At the r2SCAN meta-GGA level, triclinic (H$_{3}$O)LiSeO$_{4}$ [P1] shows a computed band gap of 4.89 eV.
At the r2SCAN meta-GGA level, monoclinic GeHPO$_{3}$ [Pc] shows a computed band gap of 5.01 eV.
At the r2SCAN+D4 level, LiNbCl6 [R-3] shows a computed band gap of 2.40 eV.
At the HSE06 hybrid DFT level, triclinic Hg$_{3}$PoBr$_{4}$ [P1] shows a computed band gap of 2.28 eV.
According to r2SCAN meta-GGA, NiHg3In [R-3m] has a computed band gap of 0.00 eV.
According to r2SCAN meta-GGA, tetragonal CaAuN [P4$_{2}$/mmc] has a computed band gap of 0.00 eV.
According to HSE06 hybrid DFT, V2O5 [P4/n] has a computed band gap of 2.56 eV. In the lab, V2O5 (Pmmn) shows an optical gap of 2.31 eV (powder, diffuse reflectance).
According to HSE06 hybrid DFT, rhombohedral CaNiO$_{3}$ [R-3] has a computed band gap of 2.93 eV.
At the r2SCAN meta-GGA level, Pd2ZnH2 [I4/mmm] shows a computed band gap of 0.00 eV.
According to r2SCAN meta-GGA, monoclinic rubidium dititanate [C2/m] has a computed band gap of 3.90 eV.
At the DD-r2SCANH with spin-orbit coupling level, trigonal Mg$_{3}$SnI$_{6}$Cl$_{2}$ [P-3m1] shows a computed band gap of 3.79 eV.
According to r2SCAN meta-GGA, orthorhombic TiVH$_{3}$ [Cmmm] has a computed band gap of 0.00 eV.
According to r2SCAN+rVV10, cubic KCeNiAcO$_{6}$ [F-43m] has a computed band gap of 1.70 eV.
According to r2SCAN+D4, orthorhombic antimonyl bromide [Pnma] has a computed band gap of 2.13 eV.
According to GW (G0W0@r2SCAN), hexagonal zinc telluride [P6$_{3}$mc] has a computed band gap of 2.55 eV. Measurements on ZnTe (P63mc) find a band gap of 2.3 eV (nanostructure, micro-photoluminescence of single nanowires at room temperature).
According to HSE06 hybrid DFT, ilmenite silver metaantimonate has a computed band gap of 1.95 eV. In the lab, it shows an optical gap of 2.5 eV (at room temperature, by spectroscopic ellipsometry, on a pressed pellet).
According to r2SCAN+rVV10, monoclinic Cs$_{2}$VO$_{3}$F [Cm] has a computed band gap of 4.02 eV.
According to HSE06 hybrid DFT, monoclinic PtUO$_{4}$ [C2/m] has a computed band gap of 1.97 eV.
According to HSE06 hybrid DFT, cadmium(II) telluride has a computed band gap of 1.49 eV. Experimentally, it has a band gap of 1.5 eV (zinc blende).
According to r2SCAN+rVV10, KTlO [C2/m] has a computed band gap of 1.44 eV.
At the HSE06 with spin-orbit coupling level, Ag2BrCl [P4mm] shows a computed band gap of 2.35 eV.
According to r2SCAN+D3, hexagonal Ba$_{3}$N [P6$_{3}$/mcm] has a computed band gap of 0.00 eV. As measured, it has a band gap of 0 eV (metallic, no gap).
At the HSE06 hybrid DFT level, triclinic CsKMo$_{2}$S$_{6}$ [P1] shows a computed band gap of 2.20 eV.
According to HSE06 hybrid DFT, alpha-gallium germanium telluride has a computed band gap of 0.90 eV.